Simulation summary

Calculations on WCr$_{3}$N$_{4}$ (P$\bar{6}$m2, hexagonal) with MS2 (remark: doubtful) yield a density of states within about 0.2 eV of the Fermi energy of 0.564 states/eV per atom. With optB86b-vdW, we obtain for CeNi$_{4}$Si (Cmmm, orthorhombic) (remark: doubtful) a density of states within about 0.2 eV of the Fermi energy of 1.055 states/eV per atom. Calculations on Ti$_{3}$MoSi$_{4}$ (Pm, monoclinic) with PBE yield a density of states within about 0.2 eV of the Fermi energy of 0.607 states/eV per atom. With WC, we obtain for Ni$_{2}$Ge (P6$_{3}$/mmc, hexagonal) (-1% biaxial strain parallel to (0001)) a density of states within about 0.2 eV of the Fermi energy of 0.605 states/eV per atom, an E$_{strained}$ − E$_{unstrained}$ of 3.564 meV per atom and an average in-plane stress (tensile positive) of -5.266 GPa. Calculations on PbC$_{3}$ (P$\bar{4}$m2, tetragonal) (at the lattice parameters of GeC$_{3}$) with rev-vdW-DF2 yield a density of states within about 0.2 eV of the Fermi energy of 0.025 states/eV per atom, a G$_{H}$ of 137.1 GPa, a polycrystalline Young's modulus (Hill) of 372.2 GPa, a second-order elastic constant C$_{11}$ of 633.7 GPa, a second-order elastic constant C$_{12}$ of 250.5 GPa and a second-order elastic constant C$_{13}$ of 375.4 GPa. With PBEsol, we obtain for KCuNbN$_{2}$ (P$\bar{4}$m2, tetragonal) a density of states within about 0.2 eV of the Fermi energy of 0.524 states/eV per atom. Calculations on Ti$_{4}$AlGeC$_{2}$ (P$\bar{6}$m2, hexagonal) with SCAN yield a density of states within about 0.2 eV of the Fermi energy of 0.357 states/eV per atom. With PBE, we obtain for CoNiGeSi (Pmm2) (+2.4% uniaxial strain along [001], other dimensions held) (remark: doubtful: it relaxed to a cell whose proportions differ from the given one's by over 8%) a density of states within about 0.2 eV of the Fermi energy of 0.584 states/eV per atom, a Fermi-surface average of v$_{F}$ of 2.890 10⁵ m/s, an E$_{strained}$ − E$_{unstrained}$ of 7.075 meV per atom and a stress along the uniaxial loading direction (positive for tension) of 7.244 GPa. Calculations on rock salt TaC with r²SCAN yield a density of states within about 0.2 eV of the Fermi energy of 0.304 states/eV per atom and a Fermi-surface average of v$_{F}$ of 9.999 10⁵ m/s. Calculations on L12 Ni$_{3}$Pt with WC yield a density of states within about 0.2 eV of the Fermi energy of 1.625 states/eV per atom, a spin polarization P close to the Fermi level of -62.58 % and a largest atomic spin magnetic moment of 0.680 μ_B. With PBEsol, we obtain for PdCoSe2 (R-3m) (+2.4% biaxial strain in the (0001) plane, other dimensions held) a density of states within about 0.2 eV of the Fermi energy of 0.949 states/eV per atom, a Fermi-surface average of v$_{F}$ of 2.247 10⁵ m/s, an E$_{strained}$ − E$_{unstrained}$ of 10.01 meV per atom and an average in-plane stress (tensile positive) of 3.581 GPa. With PBEsol, we obtain for Fe3Co2Ni (Cmmm) (+3% uniaxial strain along [100]) a density of states within about 0.2 eV of the Fermi energy of 1.074 states/eV per atom, a spin polarization P close to the Fermi level of -74.28 %, a largest atomic spin magnetic moment of 2.682 μ_B, an E$_{strained}$ − E$_{unstrained}$ of 3.117 meV per atom and a stress along the uniaxial loading direction (positive for tension) of 1.815 GPa. With WC, we obtain for NaHg$_{2}$ (Fd$\bar{3}$m, cubic) a density of states within about 0.2 eV of the Fermi energy of 0.363 states/eV per atom. Calculations on PbGe$_{9}$ (Imm2, orthorhombic) (-1.5% [100] uniaxial strain) with PBEsol yield a density of states within about 0.2 eV of the Fermi energy of 0.083 states/eV per atom, an E$_{strained}$ − E$_{unstrained}$ of 1.522 meV per atom and a stress along the uniaxial loading direction (positive for tension) of -1.298 GPa. Calculations on MoOS (P4/nmm, tetragonal) with PBE+D3(BJ) yield a density of states within about 0.2 eV of the Fermi energy of 0.572 states/eV per atom, a G$_{H}$ of 25.92 GPa, a polycrystalline Young's modulus (Hill) of 70.66 GPa, a second-order elastic constant C$_{11}$ of 234.4 GPa, a second-order elastic constant C$_{12}$ of 157.5 GPa and a second-order elastic constant C$_{13}$ of 26.76 GPa. Calculations on ZrHfSi$_{2}$ (Pmmm, orthorhombic) (at the lattice parameters of ZrTaSi$_{2}$) with LDA yield a density of states within about 0.2 eV of the Fermi energy of 0.440 states/eV per atom and a Fermi-surface average of v$_{F}$ of 4.510 10⁵ m/s. Calculations on Pd$_{2}$GeIn (C222, orthorhombic) (external pressure of 7.5 GPa) with SCAN yield a density of states within about 0.2 eV of the Fermi energy of 0.449 states/eV per atom and a Fermi-surface average of v$_{F}$ of 6.187 10⁵ m/s. With BLYP, we obtain for ZrRuC (P-62m) (+2.4% biaxial strain in the (11-20) plane) a density of states within about 0.2 eV of the Fermi energy of 0.480 states/eV per atom and an average in-plane stress (tensile positive) of 8.213 GPa. Calculations on beta-AlNi with r²SCAN yield a density of states within about 0.2 eV of the Fermi energy of 0.400 states/eV per atom, a Fermi-surface average of v$_{F}$ of 7.455 10⁵ m/s, a G$_{H}$ of 83.25 GPa, a polycrystalline Young's modulus (Hill) of 215.9 GPa, a second-order elastic constant C$_{11}$ of 229.6 GPa and a second-order elastic constant C$_{12}$ of 150.7 GPa. Measurements on AlNi (Pm-3m) find a shear modulus of 70 GPa (single crystal, aggregate average of measured single-crystal constants), a Young's modulus of 206 GPa (B2), a C11 of 204.6 GPa (single crystal) and a C12 of 135.4 GPa (single crystal). Calculations on AuZn$_{3}$ (Pm$\bar{3}$m, cubic) with PBE yield a density of states within about 0.2 eV of the Fermi energy of 0.259 states/eV per atom, a Fermi-surface average of v$_{F}$ of 13.15 10⁵ m/s, a G$_{H}$ of 13.17 GPa, a polycrystalline Young's modulus (Hill) of 37.76 GPa, a second-order elastic constant C$_{11}$ of 119.6 GPa and a second-order elastic constant C$_{12}$ of 82.58 GPa. With PBE, we obtain for Fe$_{3}$Si (Pm$\bar{3}$n, cubic) a density of states within about 0.2 eV of the Fermi energy of 0.788 states/eV per atom, a spin polarization P close to the Fermi level of -10.59 % and a largest atomic spin magnetic moment of 2.199 μ_B. When Fe3Si (Fm-3m) is measured, the ordered moment is 2.4 μB (for Fe). With WC+SOC, we obtain for Ta$_{2}$WGe$_{6}$ (C222, orthorhombic) a density of states within about 0.2 eV of the Fermi energy of 0.313 states/eV per atom. With PBEsol, we obtain for Ta$_{2}$VC$_{3}$ (Immm, orthorhombic) (-2.4% biaxial strain parallel to (100)) a density of states within about 0.2 eV of the Fermi energy of 0.419 states/eV per atom, an E$_{strained}$ − E$_{unstrained}$ of 28.07 meV per atom and an average in-plane stress (tensile positive) of -18.18 GPa. With PBE+D3(BJ), we obtain for Au$_{5}$Sb (R32, rhombohedral) (+1.6% biaxial strain parallel to (0001)) (remark: doubtful) a density of states within about 0.2 eV of the Fermi energy of 0.245 states/eV per atom.